Q: What does PET-OMat-S (machine-learned potential) give for VNbO4 (P-4m2, #115) (remark: without LO-TO splitting)?
A: The highest phonon wavenumber at q = 0 (without LO–TO splitting) is 652 cm⁻¹.

Task: estimate the PBE result for ordered Sc0.5Al0.5N (P3m1, #156) (constrained to the AlGaN2 lattice) (remark: without LO-TO splitting).
Answer: highest phonon wavenumber at q = 0 (without LO–TO splitting) 757 cm⁻¹

Q: What does SevenNet-0 (machine-learned potential) give for CaPbTi2O6 (Pmm2, #25) (remark: doubtful: it relaxed to a cell whose proportions differ from the given one's by over 8%; without LO-TO splitting)?
A: The highest phonon wavenumber at q = 0 (without LO–TO splitting) is 769 cm⁻¹.

Q: What does MACE-MPA-0 (machine-learned potential) give for ordered Si0.5Sn0.5 (C2/c, #15) (-0.5% biaxial strain parallel to (001)) (remark: without LO-TO splitting)?
A: The highest phonon wavenumber at q = 0 (without LO–TO splitting) is 390 cm⁻¹.

Q: What does PBEsol give for collapsed tetragonal CaFe2As2 (I4/mmm, #139) (-0.8% biaxial strain parallel to (110)) (remark: without LO-TO splitting)?
A: The highest phonon wavenumber at q = 0 (without LO–TO splitting) is 341 cm⁻¹.

Task: estimate the PBE+D3 result for Ge2CO2 (I-4m2, #119) (+1% biaxial strain parallel to (001)) (remark: without LO-TO splitting).
Answer: highest phonon wavenumber at q = 0 (without LO–TO splitting) 750 cm⁻¹

Q: What does Tersoff (force field) give for GaAs (-1% strain applied along the [001] axis) (remark: without LO-TO splitting)?
A: The highest phonon wavenumber at q = 0 (without LO–TO splitting) is 352 cm⁻¹.
Experimentally, unstrained GaAs (F-43m) has a highest zone-centre phonon of 267.5 cm⁻¹ (zone-centre TO phonon).

Q: What does PBE give for L12 Mg3In (remark: without LO-TO splitting)?
A: The highest phonon wavenumber at q = 0 (without LO–TO splitting) is 230 cm⁻¹.